DFT results

Formula & Space group & Case & measured & Functional & Remark & Result \\
\hline
Ga₂Te₂Se & Cc & - & Ga2Te2Se (defect zincblende, vacancies without long-range order, F-43m): band gap 1.27 eV (optical transmission and reflectance) & M06-HF & - & calculated band gap E_g 6.87 eV \\
hexagonal PtSn & - & - & - & rVV10 & - & DOS within ~0.4 eV of E_F 0.426 states/eV per atom \\
Nb & - & (001) film, about 14 Å thick & - & DFT-HSE06 & - & electron work function 4.68 eV \\
Ca₃Co₄Si₄ & I-42m & gallium atom occupying a silicon lattice site (Ga_Si), substituted fraction x = 1/12 & - & r2SCAN+SOC & - & DOS within ~0.4 eV of E_F 0.547 states/eV per atom \\
TaTi₂O₆ & P4₂/mnm & - & - & DFT-r2SCAN & - & DOS within ~0.4 eV of E_F 0.281 states/eV per atom; spin polarisation in the vicinity of the Fermi level 72.99 %; largest local spin magnetic moment μ_spin 0.372 μB \\
Ta₃NbAu₈ & Immm & - & - & HSE12s & - & DOS within ~0.4 eV of E_F 0.243 states/eV per atom; excess enthalpy over a mechanical mixture of P6/mmm NbAu₂ and P6/mmm TaAu₂ -2.931 meV per atom \\
CaZnSn & Cmc2₁ & - & - & DFT-PBEsol & - & DOS within ~0.4 eV of E_F 0.141 states/eV per atom \\
YBiCl₆ & C2 & sulfur atom occupying a chlorine lattice site (S_Cl) (site 2 of 3), substituted fraction x = 1/24 & - & PBEsol+SOC & - & M_tot per cell 1.002 μB; largest local spin magnetic moment μ_spin 0.505 μB; maximum absolute m_orb over all atomic sites 0.007 μB \\
Nb₃WC₄ & Fmm2 & - & - & DFT-r2SCAN & - & ρ_calc 9.398 g/cc; average nearest-neighbor distance 2.217 angstrom; a 5.719 angstrom; lattice constant b 6.039 angstrom; unit cell dimension c 10.45 angstrom; mean bond length at the W site for 6-fold coordination 2.223 angstrom \\
Ti₂NbGe₆ & - & thin film exposing the (001) face, thickness ≈ 14 Å, indexed as {0001} in the underlying hexagonal cell, Mo substituted for the outermost Ti & - & DFT-r2SCAN & - & DOS within ~0.2 eV of E_F 0.584 states/eV per atom \\
ScFe4P2 & P42/mnm & (001) surface, 7.0 Å film & - & DFT-PBEsol & - & specific surface energy 2.71 J/m² \\
ZrRh₃Zn₂ & P-3m1 & hafnium atom occupying a zirconium lattice site (Hf_Zr), substituted fraction x = 1/6 & - & r2SCAN+SOC & - & DOS within ~0.4 eV of E_F 0.350 states/eV per atom \\
La2Cu2Ga & C2/m & neutral Ga-on-Cu antisite, 35-atom cell & - & WC & - & DOS within ~0.4 eV of E_F 0.887 states/eV per atom \\
La₃SbO₃ & P-1 & silicon atom occupying an antimony lattice site (Si_Sb), substituted fraction x = 1/4 & - & DFT-PBEsol & doubtful & M_tot per cell 0.331 μB; largest local spin magnetic moment μ_spin 0.104 μB \\
Cd2Mn3O8 & C2/m & N substituting for O (site 1 of 3), 1 in 16 & - & r2SCAN+rVV10 & not the ground state; doubtful & calculated widest DOS gap near the Fermi level E_F 0.902 eV; calculated ε(lowest unoccupied) − ε(highest occupied) 0.146 eV \\
Hf₂Ni₃CuAl₂ & P3m1 & (11-20) facet, 8.2 Å thick & - & DFT-PBEsol & - & DOS within ~0.2 eV of E_F 0.710 states/eV per atom \\
BaSc2As2 & I4/mmm & - & - & PET-OMat-S (machine-learned potential) & - & volume per atom 27.3 A^3/atom \\
LaAlSi2 & P-3m1 & (11-20) surface, 4.2 Å film & - & BEEF-vdW & - & electron work function 3.99 eV \\
AgCuS₆ & P-1 & neutral silver-on-copper antisite defect (Ag_Cu), relative to the pure elements, supercell of 32 atoms & - & rVV10 & - & E_f 0.36 eV \\
Fe₃Si₄ & C2/m & (0 1 0) facet, 9.0 Å thick & - & MS1 & - & net spin moment 0.77 μB/atom \\
TaNb₃Zn₄ & I4mm & - & - & HSE03 & - & calculated band gap E_g 0.00 eV \\
TaCoNiAl & F-43m & (110) surface, 6.3 Å film & - & SOGGA & - & DOS within ~0.2 eV of E_F 0.690 states/eV per atom \\
hexagonal Ga₂S₃ & - & antimony atom occupying a sulfur lattice site (Sb_S) (site 1 of 3), substituted fraction x = 1/18 & - & GAM & doubtful & M_tot per cell 0.250 μB; largest local spin magnetic moment μ_spin 0.060 μB \\
BeGeN₂ & Pna2₁ & (1 0 0) facet, 12.9 Å thick & - & MS-PBEl & - & ionisation energy 5.41 eV \\